- Y₂Ir₂In (Immm, #71), +3% biaxial strain in the (100) plane, other dimensions held: LDA calculated band gap E_g 0.00 eV
- Cu₂CdI₄ (I4̄2m, #121): WC calculated band gap E_g 1.22 eV
- C54-titanium disilicide, +1.2% uniaxial strain along [100]: rSCAN calculated band gap E_g 0.00 eV [experiment: unstrained TiSi2 (face-centred orthorhombic, Fddd): band gap 0 eV (a metal, no gap)]
- ScAu4Sn (P6/mmm): HSE06 calculated band gap E_g 0.00 eV
- cubic titanium(IV) carbide, +0.75% uniaxial strain along [001]: HSE03 calculated band gap E_g 0.00 eV
- NaLa₂RuO₆ (C2/m, #12): HSEsol (remark: not the ground state) calculated band gap E_g 2.32 eV
- wurtzite zinc telluride (P6₃mc, #186): TASK calculated band gap E_g 2.65 eV [experiment: ZnTe (P63mc): band gap 2.3 eV (nanostructure, micro-photoluminescence of single nanowires at room temperature)]
- ordered CdS₀.₂Te₀.₈ (I4̄, #82), +2.25% shear strain between [001] and [110]: DD-PBE0 calculated band gap E_g 1.21 eV
- MgZn3O4 (P-43m): HSE06 calculated band gap E_g 3.04 eV [experiment: Mg0.25Zn0.75O (alloy, wurtzite, P63mc): band gap 3.8 eV (film, 300 K, optical absorption)]
- Sr₂IrCd (Cm, #8), +2.25% biaxial strain in the (001) plane, other dimensions held: HSE06 calculated band gap E_g 0.00 eV
- In5P4Sb (Cm), +2% uniaxial strain along [100]: Hartree-Fock calculated band gap E_g 5.72 eV
- ordered Sn₀.₅Si₀.₅S₂ (I4̄, #82), on the lattice of GeSiS4: revPBE0 calculated band gap E_g 4.00 eV
- YScSe2 (P4/mmm): HSE06 calculated band gap E_g 0.00 eV
- LaInSc₂Te₂ (P4mm, #99): r2SCAN calculated band gap E_g 0.00 eV
- MgSc₂CAs (P4/mmm, #123): HSE06 calculated band gap E_g 0.00 eV
- ordered AlP₀.₅Sb₀.₅ (P3m1, #156), -1.5% uniaxial strain along [11-20]: PBEsol calculated band gap E_g 0.16 eV